## CoPt₂Al₄ (R-3m, No. 166), (0001) facet, 6.8 Å thick film
DFT (PBEsol) results
surface formation energy: 1.55 J/m²

## Ca4PdPt3In2 (P1)
DFT (PBEsol) results
isotropic aggregate VP: 3.763 km/s
polycrystalline shear wave velocity: 1.942 km/s
Debye temperature from elastic wave velocities: 230.5 K

## magnesium nitride (R-3c, No. 167), (11-20) facet, 10.8 Å thick film
hybrid DFT (HSE06) results
calculated band gap Eg: 1.37 eV
observed: bulk Mg3N2 (Ia-3): band gap 2.8 eV

## Au₅Ag₆Zn (Immm, No. 71)
DFT (r2SCAN) results
heat of formation: -0.08 eV atom⁻¹

## BaLa₂Se₃ (P-3m1, No. 164), (10-10) facet, 15.0 Å thick film
AM05 results
mean density of states in a window of roughly ±0.2 eV centred on EF: 0.631 states/eV per atom

## BaLaCuS₂Se (Cmcm, No. 63), neutral barium vacancy, 36-atom host supercell, chemical potentials taken from the elemental phases
PET-OMat-S (machine-learned potential) results
defect formation energy: 5.23 eV

## chalcopyrite AgGaSe2 (I-42d), In substituting for Ga, 1 in 8
PET-OMat-S+D3(BJ) (machine-learned potential) results
substitutional energy: 0.21 eV

## Hf₄C₃S (R-3m, No. 166)
DFT (r2SCAN) results
mean density of states in a window of roughly ±0.4 eV centred on EF: 0.305 states/eV per atom

## MgAg2SiS4 (I-42m)
MACE-MPA-0+D3(BJ) (machine-learned potential) results
bulk modulus: 63 GPa

## Rb2CdCl2Br2 (I4/mmm), (001) surface, 8.4 Å film
r²SCAN+D4 results
surface formation energy: 0.12 J/m²

## Cs₃VO₂S₂ (Imm2, No. 44), (100) facet, 6.5 Å thick film
MACE-MPA-0 (machine-learned potential) results
remark: doubtful: the cells may differ in a second way, such as a distortion that only some of them made, so their differences needn't come from the stated change
surface formation energy: 0.08 J/m²

## Cd₂Zn₂Hg₂S₅Te (P1, No. 1)
hybrid DFT (HSE06) results
calculated band gap Eg: 1.65 eV

## Pb₂CdSnSe₄ (R3m, No. 160)
hybrid DFT (HSE06) results
calculated band gap Eg: 0.67 eV

## MnPd₃Al₄ (P4/mmm, No. 123), (110) facet, 4.2 Å thick film
HSE12 results
calculated band gap Eg: 0.00 eV

## Zn₃CoF₈ (C2/m, No. 12)
r²SCAN+rVV10 results
calculated band gap Eg: 1.95 eV

## Sn₃Se₃S, neutral selenium-on-tin antisite (next to 2 S and 2 Se) in a sheet, 28-atom supercell
hybrid DFT (HSE06) results
remark: doubtful
ionization potential: 5.32 eV

## Mg2Cd4Se3Te3 (Cm), Sb substituting for Mg (next to 3 Se and 1 Te), 1 in 6
r²SCAN+D3(BJ) results
M_tot per cell: 1 μ_B
highest spin moment of any atom: 0.389 μ_B

## Zr₃Nb₂CN₄ (Cm, No. 8), tungsten on the niobium site (next to 3 C and 3 N), 1 out of 6
hybrid DFT (HSE06) results
mean density of states in a window of roughly ±0.4 eV centred on EF: 0.264 states/eV per atom

## Mn₂Fe₃Ni₅ (P2/m, No. 10), neutral iron vacancy (next to 3 Fe, 1 Mn and 8 Ni), 30-atom host supercell, chemical potentials taken from the elemental phases
SOGGA11 results
remark: doubtful: it includes the strain energy of another functional's geometry
defect formation energy: 0.31 eV

## Ta₅VCo₁₀ (Immm, No. 71)
DFT (PBEsol) results
mean density of states in a window of roughly ±0.4 eV centred on EF: 0.968 states/eV per atom
spin polarisation near the Fermi level: 3.09 %
maximum zone-centre phonon frequency ω_max of the modelled cell: 282.6 1/cm
highest spin moment of any atom: 0.304 μ_B
E_mix (ref. V₃Co₅ and Ta₃Co₅, both Cmmm): -10.35 meV atom⁻¹

## MgZn3SeTe3 (Pmm2)
MACE-MPA-0 (machine-learned potential) results
average volume per atom: 29.2 Å3/atom

## Li₆NCl₃ (P-3m1, No. 164), (11-20) facet, 3.6 Å thick film
DFT (LDA) results
calculated band gap Eg: 1.26 eV

## Mg₆Ir₂Ag (P-3m1, No. 164)
DFT (PBEsol) results
mean density of states in a window of roughly ±0.4 eV centred on EF: 0.389 states/eV per atom

## HgB₂SnO₆ (R-3, No. 148)
SCAN+rVV10 results
average volume per atom: 10.9 Å3/atom

## Sc₃ZrO (Cm, No. 8)
DFT (PBEsol) results
heat of formation: -1.22 eV atom⁻¹

## titanium disulfide (I4₁/amd, No. 141), aluminum on the titanium site, 1 out of 8
hybrid DFT (HSE06) results
remark: doubtful: it includes the strain energy of another functional's geometry
substitutional energy: 2.22 eV

## Tl₂HfSe₃ (P2₁/m, No. 11)
hybrid DFT (HSE06) results
average volume per atom: 29.4 Å3/atom
observed: volume 27.78 Å³/atom (296 K, diffraction)

## Pd₃Ni₃Ge₂Si (P-62m, No. 189), (10-10) facet, 10.7 Å thick film
r²SCAN+rVV10 results
calculated band gap Eg: 0.00 eV

## kesterite-type Cu₂ZnGeTe₄, tin on the zinc site, 1 out of 4
BEEF-vdW results
remark: doubtful: it includes the strain energy of another functional's geometry
substitutional energy: 1.17 eV

## HfZr3S8 (R-3m), sheet, 3 layers
rev-vdW-DF2 results
calculated direct band gap: 0.914 eV

## Ca₂Pd₄InSn (P-3m1, No. 164)
SevenNet-l3i5 (machine-learned potential) results
bulk modulus: 67 GPa

## ordered inverse spinel zinc orthotitanate, iron on the titanium site, 1 out of 4
GAM results
M_tot per cell: 4 μ_B
highest spin moment of any atom: 3.466 μ_B